ordered Mg$_{0.75}$Zn$_{0.25}$O (100) surface (space group #139), slab thickness = 10.7 Å by LDA => electron affinity 2.54 eV
Se1 Te1 (space group #3) by LDA (remark: doubtful: it includes the strain energy of another functional's geometry) => energy of mixing from Te and Se in the P3121 structure 9.252 meV/atom
ordered GaSb$_{0.5}$P$_{0.5}$ (space group #115) by SCAN => volume 24.2 Å³/atom
wurtzite MgO (space group P63mc), (11-20) surface, 9.9 Å film by HSE06 => electron affinity 2.08 eV; vs experimental value: MgO (rocksalt, Fm-3m): electron affinity = 0.85 eV (300 K)
bismuth-I (11$\bar{2}$0) surface, slab thickness = 13.7 Å by PBE+D3(BJ) => work function 4.04 eV; vs experimental value: Bi (R-3m): work function = 4.22 eV (relatively uncertain value, photoemission)
Nb$_2$W$_5$ intermetallic (space group #12), (001) surface, slab thickness = 5.2 Å by r²SCAN (remark: doubtful: it includes the strain energy of another functional's geometry) => surface energy 3.59 J/m2
R8 Si (space group R-3), (10-10) surface, 3.4 Å film, hydrogen-capped by PBE => distance between the film's outermost nuclei other than H 4.413 Å, shortest distance between two atoms other than H 2.317 Å
L12 ZrIr3 (space group Pm-3m), (111) surface, 9.2 Å film by PBEsol => work function 5.04 eV
GaVC2 (space group P63mc), (11-20) surface, 8.2 Å film by PET-OMAD-S (machine-learned potential) => surface energy 1.97 J/m2
ZrVZn intermetallic (space group #74) by r²SCAN (remark: doubtful: it includes the strain energy of another functional's geometry) => formation energy -0.13 eV/atom
Na1 Sb1 Te2 (space group #166) by PBEsol => calculated band gap 0.66 eV; vs experimental value: Na1 Sb1 Te2 (alloy, Fm-3m): band gap = 0.47 eV
Nb2VSn (space group Ama2), (010) surface, 11.0 Å film by r²SCAN => work function 4.52 eV
ordered Ga$_{0.5}$Al$_{0.5}$Te (space group #156), two-dimensional crystal, 1-layer-thick film by HSE06@PBE => calculated smallest direct gap 2.949 eV
4H-tin(IV) sulfide, two-dimensional crystal, number of layers: 4 by PBE0@PBE (remark: doubtful) => ionization energy 7.53 eV; vs experimental value: SnS2 (P-3m1): ionisation energy = 6.44 eV (single crystal, 300 K, slight surface contamination, possible band bending, XPS)
Bi2Sb2Se3Te3 (space group Pm) by MACE-MPA-0+D3(BJ) (machine-learned potential) => volume 30.1 Å³/atom
germanium monotelluride (GeTe), (100)-cut slab, about 12 Å thick, with tin in place of the outermost germanium by LDA => electron affinity 3.82 eV
zinc-blende gallium(III) arsenide (110) surface, slab thickness = 10.1 Å by PBEsol => ionization energy 4.92 eV; vs experimental value: ionisation energy = 5.47 eV ((110) face, 300 K, photoelectric threshold)
tetragonal WO3 (space group P4/ncc), Mo substituting for W, 1 in 8 by LAK (remark: doubtful: it includes the strain energy of another functional's geometry) => substitution energy 0.79 eV
B1 La1 Ni1 P1 (100) surface (space group #129), slab thickness = 10.1 Å by r²SCAN => surface energy 1.16 J/m2
NbW$_3$ intermetallic (space group #123) by MACE-MPA-0 (machine-learned potential) => shear modulus (Hill average) 126.9 GPa, Young's modulus (Hill average) 337.3 GPa, energy of mixing from Nb and W in the Im-3m structure -49.39 meV/atom, Poisson's ratio (Hill average) 0.329, longitudinal speed of sound in a polycrystal 5.546 km/s, transverse speed of sound in a polycrystal 2.798 km/s
ordered Mg$_{0.8}$Zn$_{0.2}$O (space group #71) by SevenNet-0 (machine-learned potential) => formation energy -2.46 eV/atom
CrTaO4 (space group I41md), (110) surface, 7.0 Å film by PBEsol => mean distance to the nearest neighbour 1.904 Å, distance between the film's outermost nuclei 6.586 Å, shortest distance between two atoms 1.859 Å
C3 N3 Nb1 Ta5 (010) surface (space group #38), slab thickness = 13.6 Å by PBEsol => surface energy 3.60 J/m2
Mo3SSe3Te2 (space group Cm) by HSE06@PBE => calculated band gap 1.17 eV
Ta2F (space group Fmmm), Se substituting for F, 1 in 12 by SevenNet-0 (machine-learned potential) (remark: doubtful: it relaxed to a cell whose proportions differ from the given one's by over 8%) => substitution energy 2.98 eV
Mo3 S7 Se1 V1 (space group #156) by rev-vdW-DF2 => density of states within about 0.4 eV of the Fermi level 0.179 states/eV per atom, spin polarisation near the Fermi level -16.99 %, largest spin moment on one atom 0.688 μB
Al1 B1 N2 (space group #115), neutral N vacancy, cell size N$_{atoms}$ = 32 by PBE => net spin moment of the cell 0.999 μB, largest spin moment on one atom 0.135 μB
corundum-type titanium sesquioxide (0001) surface (space group #167), slab thickness = 9.3 Å by revPBE => work function 2.94 eV; vs experimental value: Ti2O3 (R-3c): work function = 3.9 eV (single crystal, (10-12) face, UHV cleaved)
Hf$_2$Ta$_3$C$_5$ (hafnium tantalum carbide) (space group #12), neutral Ta vacancy (site 2 of 2), cell size N$_{atoms}$ = 30 by r²SCAN => density of states within about 0.4 eV of the Fermi level 0.209 states/eV per atom
HfZrSe4 (space group C2/m), sheet, 2 layers by PBE+D3(BJ) (remark: doubtful) => mean electron effective mass 0.32 m_e
C15 Laves phase BaPd2 (space group Fd-3m), neutral N interstitial, 24-atom cell, Pd-rich by PET-OMat-S (machine-learned potential) => formation energy 0.64 eV
ordered CdS$_{0.8}$Se$_{0.2}$ (100) surface (space group #44), slab thickness = 8.3 Å by Stillinger-Weber (force field) => surface energy 0.89 J/m2